At the MACE-MPA-0 (machine-learned potential) level, AgGeLiTe4Zn [#82] shows a V/N of 31.0 Å³ per atom.
At the MACE-MPA-0 (machine-learned potential) level, SrYInSnO6 [R3] shows a V/N of 14.7 Å³ per atom.
According to OFR2, Cd3HgSeTe3 [Pmm2] has a V/N of 32.7 Å³ per atom.
At the SevenNet-0+D3(BJ) (machine-learned potential) level, Br6LiRb2Rh [#164] (+3% uniaxial strain along [11-20]) shows a V/N of 29.0 Å³ per atom.
At the PET-MAD-S 1.6 (machine-learned potential) level, Cd3S2Te2Zn [#156] (at 6 GPa) shows a V/N of 25.8 Å³ per atom.
At the PET-MAD-S 1.6 (machine-learned potential) level, Ag3Al [#65] shows a V/N of 16.8 Å³ per atom.
According to r2SCAN-L, Mg3SSe2 [#71] has a V/N of 19.2 Å³ per atom.
At the SG4 level, B4Ni [#166] (+2% biaxial strain in the (0001) plane) shows a V/N of 7.4 Å³ per atom.
According to r²SCAN, Y2GaAg [Fm-3m] has a V/N of 23.4 Å³ per atom.
According to vdW-DF2, InIr3V2 [#123] has a V/N of 16.3 Å³ per atom.
At the HSE06+D3(BJ) level, N2O2S2Se [#15] (at 2 GPa) shows a V/N of 15.9 Å³ per atom.
According to HSE06+D3, Cl4Zr [#121] (at 4 GPa) has a V/N of 25.6 Å³ per atom. In the lab, Cl4Zr (P2/c) at ambient pressure shows a volume of 27.82 Å³/atom (diffraction).
According to SCAN, Heusler YAu2In [Fm-3m] has a V/N of 20.6 Å³ per atom. In experiments on it, the volume is 20.58 Å³/atom (diffraction).
According to rSCAN, BrCl2Na [#194] has a V/N of 29.6 Å³ per atom.
According to GGA-PBEsol, Au6Nb2Ta [#166] (at 6 GPa) has a V/N of 16.4 Å³ per atom.
At the HSE level, MoN2Zn [#186] shows a V/N of 10.4 Å³ per atom.
According to BLYP, NaBiSe2 [R-3m] has a V/N of 29.2 Å³ per atom.
At the DFT-LDA level, CsZnAs [P-6m2] shows a V/N of 28.7 Å³ per atom.
At the HSE level, InPdPtSc [#216] (-1.2% biaxial strain in the (111) plane) shows a V/N of 17.2 Å³ per atom.
At the GGA-PBEsol level, 2H β-CCuNS shows a V/N of 16.6 Å³ per atom. In experiments on CCuNS (Pbca), the volume is 16.53 Å³/atom (diffraction).
At the r²SCAN level, BiF6Ga [#148] (remark: doubtful: it relaxed to a cell whose proportions differ from the given one's by over 8%) shows a V/N of 14.5 Å³ per atom.
At the PET-OMat-S (machine-learned potential) level, CoSe [#194] shows a V/N of 14.7 Å³ per atom. Experiment gives CoSe (P63/mmc) a volume of 15.12 Å³/atom (diffraction).
According to HSE, BNiRh2Sc [#123] (+1.5% biaxial strain in the (110) plane) has a V/N of 13.1 Å³ per atom.
At the HSE level, CGe4Sn3 [#156] shows a V/N of 23.9 Å³ per atom.